Compound, Space group, Case, Functional, Remark, Volume [Å3/atom], experiment
Ca2Si3C, "R32, No. 155", +2.4% strain applied along the [1-100] axis, DFT-PBE, -, 18, -
ordered Cd0.25Zn0.75S0.75Se0.25, "P3m1, No. 156", (0001) in-plane biaxial strain of +1.5%, Stillinger-Weber (force field), -, 22, -
MgSnZn2O4, "P-42m, No. 111", -, DFT-PBE, -, 14, -
Ni2In3, P-3m1, +1% biaxial strain in the (11-20) plane, DFT-PBEsol, -, 17, unstrained Ni2In3 (P-3m1): volume = 17.65 Å³/atom (diffraction)
ordered In0.5Ga0.5P, "Pmmn, No. 59", -, DFT-PBEsol, -, 22, -
Ni3Cu2Al5, "P4/mmm, No. 123", +1.5% strain applied along the [110] axis, DFT-PBEsol, -, 12, -
SiGeP2O, "P2_1, No. 4", (010) in-plane biaxial strain of +0.5%, SevenNet-l3i5+D3(BJ) (machine-learned potential), -, 17, -
Nd3Ni4Ge2Si2, Immm, -, DFT-PBE, -, 18, -
TiSiN2O, Cc, at 8 GPa, MACE-MPA-0 (machine-learned potential), -, 12, -
Mn3AlC, "Pm-3m, No. 221", at a pressure of 2.5 GPa, SevenNet-l3i5 (machine-learned potential), -, 11, -
Ge3Si5, Amm2, -, PET-OMAD-S (machine-learned potential), -, 21, -
Cr3Si-type Mo3Pt, -, -, EAM (force field), -, 16, volume = 15.50 Å³/atom (diffraction)
hexagonal HgO, -, -, r2SCAN+D3(BJ), -, 16, HgO (Imm2): volume = 16.13 Å³/atom (diffraction)
Cu, "Fm-3m, No. 225", -, rSCAN, -, 11, volume = 11.81 Å³/atom (diffraction)
ZrTaSi2, Pmmm, -, DFT-PBE, -, 17, -
Ta7Co6B8, "P6/m, No. 175", -, DFT-PBE, -, 11, -
WCu, "P4/nmm, No. 129", (100) in-plane biaxial strain of -0.8%, PET-MAD-S 1.6 (machine-learned potential), -, 14, -
Pb3SnF10, Pmmm, -, DFT (LDA), -, 13, -
ordered GeS0.5Se0.5, "R-3m, No. 166", at a pressure of 1 GPa, DFT-r2SCAN, -, 20, -
IrPtSi2, "Pmm2, No. 25", -, DFT-r2SCAN, -, 14, -
Ba2BiNbO6, "P4/mmm, No. 123", -, MACE-MPA-0 (machine-learned potential), -, 16, -
rhombohedral BiFeO3, -, -, rSCAN, not the ground state, 13, volume = 12.48 Å³/atom (diffraction)
39R-SiC, R3m, -, DFT-PBEsol, -, 10, SiC (P3m1): volume = 10.34 Å³/atom (diffraction)
PbTiN2, "P-6m2, No. 187", -, SevenNet-l3i5 (machine-learned potential), -, 15, -